Calculated properties

PBE0 predicts that B2 IrAl (space group Pm-3m) has an enthalpy of formation of -1.22 eV/atom. Experimentally, it has a formation enthalpy of -185.5 kJ/mol (powder, direct synthesis calorimetry).

r2SCAN+rVV10 gives terbium manganite (space group Pnma) (remark: the highest of several in any direction; with HSE06's ε∞) a ν_LO(Γ) of 740 1/cm.

r2SCAN0 predicts that Cr2GeC MAX phase (space group P63/mmc) has an enthalpy of formation of 0.08 eV/atom.

r2SCAN+D3 predicts that cubic double perovskite barium magnesium tungstate has an ε_inf of 4.24.